| Crystal | Symmetry | Case | experiment | Functional | Remark | Result |
|---|---|---|---|---|---|---|
| Al2In2PAsSb2 | #42 | uniaxial strain ε = +2% along [100] | - | HSE | - | calculated band gap Eg 1.0 eV |
| Ag2LaAs2 | #164 | - | - | HSE | - | K0 72 GPa |
| NaYAs2O7 | #5 | - | - | r2SCAN+D3(BJ) | doubtful | harmonic mean of the directional hole effective masses 3.692 m_0 |
| manganese aluminum boride MAB phase | - | +2% (001) biaxial strain | unstrained Mn2AlB2 (Cmmm): volume = 9.35 Å³/atom (diffraction) | BEEF-vdW | - | V/N 9 A^3/atom |
| SrOs2O6 | #162 | - | - | SevenNet-l3i5 (machine-learned potential) | - | V/N 14 A^3/atom |
| NaAgAl2S4 | #82 | - | - | vdW-DF3-opt2 | - | V/N 22 A^3/atom |
| Ba4S3O | #12 | - | - | TASK | - | calculated minimum direct band gap 3.614 eV |
| Mg6GaSn | #123 | - | - | r²SCAN | - | formation energy from the elements -0.1 eV atom⁻¹ |
| RbKSe | #129 | - | - | PET-OMat-S (machine-learned potential) | - | V/N 39 A^3/atom |
| SrPdSn2Si | #107 | - | - | GGA-PBEsol | - | lowest zone-center optical phonon frequency (negative if imaginary) 90.14 cm-1 |
| HfSnS2Te2 | #156 | uniaxial strain ε = +3% along [11-20] | - | LDA (VWN) | - | calculated band gap Eg 0.0 eV |
| ordered Ta0.5Nb0.5As | #44 | - | - | r²SCAN | - | polycrystalline shear modulus in the Voigt-Reuss-Hill approximation 98.76 GPa; E_Hill 250.4 GPa; ν (Hill average) 0.268; polycrystalline longitudinal sound velocity 5.564 km s⁻¹; transverse wave speed cT in a polycrystalline solid 3.133 km s⁻¹; Debye temperature (elastic) 399.9 K |
| Zn2Ge | #225 | - | - | GGA-PBEsol | - | formation energy from the elements 0.1 eV atom⁻¹ |
| D019 Ni3Sn | - | uniaxial strain ε = -1.2% along [1-100] | unstrained Ni3Sn (P63/mmc): band gap = 0 eV (metallic, no gap) | HSE | - | calculated band gap Eg 0.0 eV |
| AgTlGeBr6 | P312 | - | - | SevenNet-l3i5 (machine-learned potential) | - | formation energy from the elements -0.6 eV atom⁻¹ |
| ZrPbO4 | #119 | - | - | PET-OMat-S+D3(BJ) (machine-learned potential) | without LO-TO splitting | maximum zone-center phonon frequency (no LO-TO splitting) 643 cm-1 |
| In2Ga4As3Sb3 | P3m1 | - | - | r²SCAN | - | formation energy from the elements -0.3 eV atom⁻¹ |
| In2S2Se | R-3m | - | - | r2SCAN+rVV10+SOC | - | formation energy from the elements -0.8 eV atom⁻¹ |
| PbLa2SnO6 | R3 | - | - | PBEsol+D3 | - | V/N 16 A^3/atom |
| Hf2TiGeC4 | #156 | using the Hf2TiSiC4 cell parameters | - | r²SCAN | - | mean nearest-neighbour (NN) spacing 2.041 Å; average Ge-site bond length (4 nearest neighbors) 2.048 Å |
| InSnTe | #166 | - | - | DFT-LDA | - | lowest zone-center optical phonon frequency (negative if imaginary) 29.86 cm-1 |
| Nb2Mo2Se5Te3 | P3m1 | - | - | rVV10 | - | net magnetic moment μ 0.1 μ_B/atom |
| RbScTe2 | #164 | - | - | DFT-LDA | without LO-TO splitting | maximum zone-center phonon frequency (no LO-TO splitting) 246 cm-1 |
| Lu4N2Te2Se | #12 | - | - | GGA-PBEsol | - | harmonic mean of the directional hole effective masses 0.288 m_0; polycrystalline shear modulus in the Voigt-Reuss-Hill approximation 38.20 GPa; E_Hill 96.83 GPa; ω_max(Γ) of the simulation cell 665.6 cm-1; ν (Hill average) 0.267; polycrystalline longitudinal sound velocity 3.727 km s⁻¹ |
| KNa3O2 | P-4m2 | - | - | DSH | - | calculated minimum direct band gap 5.025 eV |
| HfTe2 (hafnium ditelluride) | #12 | - | - | MS2 | - | electronic DOS in a window of about ±0.4 eV centered on the Fermi energy 0.258 states/eV per atom |
| RuPt2Zn | #119 | - | - | PET-OMat-S (machine-learned potential) | - | polycrystalline shear modulus in the Voigt-Reuss-Hill approximation 83.38 GPa; E_Hill 221.9 GPa; elastic stiffness c11 290.1 GPa; elastic stiffness c12 182.3 GPa; elastic stiffness c13 179.2 GPa; elastic stiffness c33 303.1 GPa |
| BaSrLuAsO6 | #216 | - | - | MACE-MPA-0 (machine-learned potential) | - | V/N 13 A^3/atom |
| rock-salt ZnO | Fm-3m | -0.75% uniaxial strain along [001] | unstrained ZnO (P63mc): highest zone-centre phonon = 551.7 cm⁻¹ (single crystal, 10 K, inelastic neutron scattering) | GGA-PBEsol | without LO-TO splitting | maximum zone-center phonon frequency (no LO-TO splitting) 263 cm-1 |
| ordered Mg0.5Zn0.5S | #26 | - | - | GGA-PBEsol | - | formation energy from the elements -1.1 eV atom⁻¹ |
| half-Heusler HfRhAs | F-43m | - | - | GGA-PBEsol | - | formation energy from the elements -1.0 eV atom⁻¹ |
| CuSnAs2 | #122 | - | - | SevenNet-0 (machine-learned potential) | - | polycrystalline shear modulus in the Voigt-Reuss-Hill approximation 8.17 GPa; E_Hill 23.40 GPa; elastic stiffness c11 65.04 GPa; elastic stiffness c12 53.73 GPa; elastic stiffness c13 53.77 GPa; elastic stiffness c33 68.72 GPa |